Computed values

compound	symmetry	case	method	remark	result	experimental value
CdMg5S4Te2	P3m1	-	GGA-PBEsol	-	mean electron effective mass 0.22 m_e	-
Zr4CuZn	P4/mmm, #123	-	MACE-MPA-0 (machine-learned potential)	-	shear modulus (Hill average) 37.52 GPa; Young's modulus (Hill average) 100.4 GPa; elastic constant C11 150.6 GPa; elastic constant C12 66.16 GPa; elastic constant C13 94.98 GPa; elastic constant C33 114.6 GPa	-
ordered Sn0.125Si0.875	Amm2, #38	+1.5% axial strain in the [001] direction	r²SCAN	-	energy relative to the unstrained cell 1.794 meV/atom; uniaxial stress, positive in tension 1.788 GPa	-
PdAuNiSn	P3m1	on the lattice of InAuNiSn	GGA-PBEsol	-	phonon-limited resistivity at 300 K 18 μΩ cm	-
RbTlS	R3m, #160	-	r2SCAN+D3(BJ)-ATM	-	volume 34 Å³/atom	-
InAl3N2As2	P3m1	+1.2% shear strain between [1-100] and [11-20]	revTPSS	-	density of states within about 0.2 eV of the Fermi level 0.070 states/eV per atom	-
Hf2Pd3Ag	P4mm, #99	-	PBEsol+SOC	doubtful: it includes the strain energy of another functional's geometry	formation energy -0.7 eV/atom	-
B2NP	R3m, #160	+0.75% equibiaxial strain in (0001)	HISS	-	calculated smallest direct gap 2.983 eV; energy relative to the unstrained cell 1.761 meV/atom; mean in-plane stress, positive in tension 4.347 GPa	-
MgZnSi2P4	I-4, #82	-	GGA-PBEsol	-	bulk modulus 84 GPa	-
HfVGe2	Imm2	-	PET-OMat-S (machine-learned potential)	-	shear modulus (Hill average) 33.58 GPa; Young's modulus (Hill average) 91.71 GPa; Poisson's ratio (Hill average) 0.365; longitudinal speed of sound in a polycrystal 4.301 km/s; transverse speed of sound in a polycrystal 1.981 km/s; elastic Debye temperature 252.7 K	-
sulfur dioxide	Ima2, #46	-	N12	doubtful: it relaxed to a cell whose proportions differ from the given one's by over 8%	volume 29 Å³/atom	SO2 (Aea2): volume 18.45 Å³/atom (143 K, diffraction)
CdHg5S4Te2	P3m1, #156	-	Stillinger-Weber (force field)	-	lowest optical phonon at the zone centre (negative if imaginary) 23.40 cm⁻¹	-
B3N2P	Imm2	-	r²SCAN	-	mean electron effective mass 0.33 m_e	-
ordered Zn0.5Hg0.5Se	P3m1, #156	-	SOGGA11	-	elastic constant C13 23.70 GPa; elastic constant C33 65.85 GPa; elastic constant C44 17.24 GPa; Poisson's ratio (Hill average) 0.307; longitudinal speed of sound in a polycrystal 3.166 km/s; transverse speed of sound in a polycrystal 1.670 km/s	-
BiSbTe2Br2	Pm	on the lattice of BiSbTe2I2	rVV10	-	lowest optical phonon at the zone centre (negative if imaginary) 41.13 cm⁻¹	-
hcp ruthenium	-	-	GFN1-xTB (tight binding)	without LO-TO splitting	highest zone-center phonon frequency 199 cm-1	-
Pt2NiAl3	R3m	-0.5% biaxial strain in the (11-20) plane	r²SCAN	-	lattice constant a 4.040 Å; lattice constant c 20.77 Å; density 8.938 g/cm³; mean distance to the nearest neighbour 2.496 Å; shortest distance from Pt to its first shell of neighbours 2.479 Å; longest distance from Pt to its first shell of neighbours 2.593 Å	-
Sr3Ga2O6	I4/mmm, #139	-	HSE	-	calculated band gap 2.9 eV	-
CsLiH4N2	Pm, #6	-	HSE12	-	calculated smallest direct gap 4.070 eV	-
MnCoP4	P2/m	-	SevenNet-l3i5 (machine-learned potential)	without LO-TO splitting	highest zone-center phonon frequency 398 cm-1	-
SrLaPt2Ga2	P-3m1, #164	-	r²SCAN	-	resistivity from phonons at 300 K (in the basal plane) 24.04 μΩ cm; resistivity from phonons at 300 K (along c) 53.57 μΩ cm; electron-phonon coupling constant λ 0.526; electrons' mean free path at 300 K 5.243 nm	-
HfInSe	P4/nmm, #129	-	GGA-PBEsol	-	volume 21 Å³/atom	-
nickel monosilicide	Pmmn, #59	-	rev-vdW-DF2	without LO-TO splitting	highest zone-center phonon frequency 405 cm-1	NiSi (Pnma): highest zone-centre phonon 398 cm⁻¹ (film, Raman scattering at room temperature)
NiAlO3	R-3	-	SOGGA	-	volume 9 Å³/atom	-